Calculations on a (1 1 0)-oriented ZnCoMn2 surface (P4mm, no. 99) (6.0 Å thick film) with v2-sregTM yield a density of states within about 0.2 eV of the Fermi level of 0.742 states/eV per atom, a spin polarisation near the Fermi level of 10.23 % and a largest spin moment on one atom of 3.531 μB.

With HSE06, we obtain for a (0 1 0)-oriented Ga2InP2Sb surface (Cm, no. 8) (8.2 Å thick film) a calculated smallest direct gap of 1.799 eV.

With LDA, we obtain for an isolated sheet of PtAcI an electron affinity of 4.09 eV.

With PBEsol, we obtain for Al4RhEuSi2 (P4/mmm, no. 123) a lattice constant a of 4.144 Å, a lattice constant c of 8.186 Å, a density of 4.948 g/cm³, a mean distance to the nearest neighbour of 2.532 Å and a mean distance from Si to its 5 nearest neighbours of 2.532 Å. In experiments on Al4RhEuSi2 (P4/mmm), a = 4.176, c = 8.289 Å (single crystal, 295 K, single-crystal X-ray diffraction).

Calculations on the (11-20) surface of IrCu3 (R-3m) (7.8 Å film) with LDA (remark: doubtful) yield a density of states within about 0.2 eV of the Fermi level of 0.620 states/eV per atom.

Calculations on Co substituting for Pd in B19 TiPd (Pmma) (25% Co) with r2SCAN+SOC yield a density of states within about 0.4 eV of the Fermi level of 1.050 states/eV per atom.

Calculations on neutral antisite nickel on the indium sublattice (Ni_In) in AlInNi2Pd2Ti2 (P-4m2, no. 115) (32 atoms per supercell, pure elements as reference) with r2SCAN+rVV10 yield a formation energy of 0.87 eV.

Calculations on a (100) film of TiWCu (about 8 Å thick (on the ordered crystal's own axes), with Pt for the outermost Cu) with PBEsol yield a work function of 4.16 eV.

With r2SCAN, we obtain for ZrHf5N6 (R32, no. 155) a density of states within about 0.4 eV of the Fermi level of 0.240 states/eV per atom.

Calculations on PdMg11Ca (P-1, no. 2) with PBEsol yield a density of states within about 0.4 eV of the Fermi level of 0.495 states/eV per atom.

Calculations on a tin-for-tantalum substitution (Sn_Ta) in CuAl2-type NiTa2 (1 out of 16) with r2SCAN yield a substitution energy of 0.54 eV.

Calculations on Sn4HfSSe9 (Cm, no. 8) with HSE06+D3 yield a volume of 26.3 Å³/atom.

With PBEsol+SOC, we obtain for a (1 1 0)-oriented face-centered cubic Zr surface (4.7 Å thick film) a density of states within about 0.2 eV of the Fermi level of 1.567 states/eV per atom.

Calculations on a neutral carbon monovacancy (V_C) (site 2 of 2) in Si8C7Ge (F-43m, no. 216) (64 atoms per supercell, pure elements as reference) with LDA (remark: doubtful: it includes the strain energy of another functional's geometry) yield a formation energy of 4.37 eV.

Calculations on a neutral rhodium monovacancy (V_Rh) in RhLaSr2 (Cm, no. 8) (36 atoms per supercell, pure elements as reference) with PBEsol (remark: doubtful: it relaxed to a cell whose proportions differ from the given one's by over 8%) yield a formation energy of 0.85 eV.

Calculations on a neutral interstitial hydrogen atom (H_i) in HfSc2S4 (Cmmm, no. 65) (28-atom host supercell) with HISS yield a density of states within about 0.4 eV of the Fermi level of 0.302 states/eV per atom.

Calculations on Al3Cu2NiY3 (P-62m, no. 189) with HSEsol yield a calculated band gap of 0.00 eV.

Calculations on a cadmium-for-aluminum substitution (Cd_Al) (site 2 of 2) in Al3Ru8Ti5 (P2/m, no. 10) (1 out of 6) with r2SCAN yield a lattice constant a of 6.813 Å, a lattice constant b of 3.065 Å, a lattice constant c of 10.95 Å, a mean distance from the doped site to its 14 nearest neighbours of 2.840 Å and a change in volume per atom of 1.329 %.

Calculations on Ca substituting for Bi (site 2 of 2) in Bi3Se4 (R-3m) (1 in 12) with r2SCAN+D3(BJ) yield a lattice constant a of 4.279 Å, a lattice constant c of 38.72 Å, a mean distance from the doped site to its 6 nearest neighbours of 3.003 Å and a change in volume per atom of 0.287 %.

With HSE06, we obtain for a germanium-for-oxygen substitution (Ge_O) in tetragonal rutile VO2 (1 out of 16) a density of states within about 0.4 eV of the Fermi level of 0.000 states/eV per atom, a net spin moment of the cell of 12 μB and a largest spin moment on one atom of 1.618 μB.

Calculations on a gallium-for-titanium substitution (Ga_Ti) in AgTi2 (I4/mmm, no. 139) (1 out of 18) with HSE06 yield a substitution energy of -0.47 eV.

With r2SCAN, we obtain for NiPdGe2 (P21/m, no. 11) a density of states within about 0.2 eV of the Fermi level of 0.325 states/eV per atom.

With HSE06, we obtain for a (1 0 0)-oriented Ga3CuBa surface (I4mm, no. 107) (8.8 Å thick film) (remark: doubtful: it includes the strain energy of another functional's geometry) a surface energy of 0.79 J/m2.

With rev-vdW-DF2, we obtain for Bi substituting for Te (site 3 of 3) in Hf2Nb2S5Te3 (Pm) (1 in 6) a substitution energy of 1.21 eV.